[DD-RSH-CAM] BCl (space group P42/nmc), at p = 2 GPa: calculated smallest direct gap = 5.643 eV
[DFT-PBEsol] InAlPAs (space group R3m), +1% biaxial (0001) strain at constant perpendicular cell length: calculated smallest direct gap = 1.058 eV
[hybrid DFT (HSE06)] Cd3ZnS3Te (space group Pm), +1% biaxial strain in the (010) plane, other dimensions held: calculated smallest direct gap = 1.584 eV, total energy per atom referenced to zero strain = 2.042 meV atom⁻¹, average in-plane stress (tensile positive) = 1.221 GPa
[DSH] BaCd2P2 (space group P-3m1): calculated smallest direct gap = 1.372 eV [measured: band gap = 1.46 eV (powder, photoluminescence)]
[hybrid DFT (HSE06)] Sc2InGa2N5 (space group C2/m), constrained to the Sc2InAl2N5 lattice: calculated smallest direct gap = 3.296 eV
[DFT (r2SCAN)] beta-silicon carbide, under biaxial strain of +1.5% in the (111) plane: calculated smallest direct gap = 4.900 eV [measured: unstrained SiC (cubic, F-43m): smallest direct gap = 6.0 eV (300 K)]
[DFT-PBEsol] Cu2Al2SeS3 (space group C2): calculated smallest direct gap = 1.490 eV
[HSEsol] RbTlHfF6 (space group P312), constrained to the CsTlHfF6 lattice: calculated smallest direct gap = 6.500 eV
[DFT-PBEsol] Ba2BiTaO6 (space group C2/m), under biaxial strain of +2% in the (100) plane: calculated smallest direct gap = 2.388 eV [measured: Ba2BiTaO6 (R-3): band gap = 3.2 eV (film, 40 nm, optical absorption)]
[GW (G0W0 from r2SCAN)] Pb4Cd2S3Se3 (space group C2/m), uniaxial [010] strain of +2.25%, laterally clamped: calculated smallest direct gap = 1.154 eV
[hybrid DFT (HSE06)] Mg4HgZnO6 (space group P-3m1): calculated smallest direct gap = 2.604 eV, median energy of optical transitions = 10.55 eV
[hybrid DFT (HSE06)] BeCdGe2P4 (space group I-4), constrained to the BeCdSi2P4 lattice: calculated smallest direct gap = 1.962 eV
[DFT (LDA)] Zr3S2Se4 (space group R3), at 0.5 GPa: calculated smallest direct gap = 0.983 eV
[ωB97X] HfZrGe2O8 (space group I-4m2), +1.5% biaxial strain in the (100) plane: calculated smallest direct gap = 11.28 eV
[DFT-PBEsol] In3GaAlAs5 (space group Cm), constrained to the In3GaAlP5 lattice: calculated smallest direct gap = 0.699 eV
[HSE06+D3(BJ)] NaCdI3 (space group C2/m): calculated smallest direct gap = 3.275 eV
[r2SCAN+rVV10] CdMg3O4 (space group P-4m2): calculated smallest direct gap = 2.224 eV
[MS-B86bl] RaSrSTe (space group R3m), uniaxial [0001] strain of +2%: calculated smallest direct gap = 2.535 eV
[CAM-B3LYP] Cs2NaInI4 (space group P2/m): calculated smallest direct gap = 6.256 eV
[r2SCAN+SOC] Cd7Se6Te (space group R3m): calculated smallest direct gap = 0.161 eV
[DFT-PBEsol] KFeO3 (space group R3): calculated smallest direct gap = 0.794 eV
[ωB97X] NaBa2SbO (space group P4/mmm): calculated smallest direct gap = 4.368 eV
[HISS] CdZnS2 (space group R3m), +1.5% shear strain between [0001] and [11-20]: calculated smallest direct gap = 2.914 eV, total energy per atom referenced to zero strain = 0.338 meV atom⁻¹, stress in shear = 0.325 GPa
[hybrid DFT (HSE06)] lithium zinc phosphate (LiZnPO4) (space group I-4): calculated smallest direct gap = 7.167 eV
[r2SCANh] Mg2AgAlTe4 (space group I-42m): calculated smallest direct gap = 2.796 eV
[hybrid DFT (HSE06)] Mg2ScNbO6 (space group C2/m): calculated smallest direct gap = 4.138 eV
[hybrid DFT (HSE06)] BaLa2ZnTe5 (space group I4/mcm): calculated smallest direct gap = 0.805 eV
[hybrid DFT (HSE06)] NaAlSiO4 (space group I-4): calculated smallest direct gap = 6.720 eV
[hybrid DFT (HSE06)] Ba2LaSbO6 (space group R-3): calculated smallest direct gap = 5.928 eV
[r2SCAN+D3(BJ)-ATM] ZnCd2S3 (space group P-3m1): calculated smallest direct gap = 1.141 eV
[hybrid DFT (HSE06)] AgTaCl6 (space group R-3), under biaxial strain of +1.5% in the (0001) plane: calculated smallest direct gap = 3.385 eV
[DD-RSH-CAM] gamma-indium monoselenide, shear strain of +2.25% between the [1-100] and [11-20] directions: calculated smallest direct gap = 1.491 eV [measured: unstrained InSe (rhombohedral, R3m): smallest direct gap = 1.35 eV]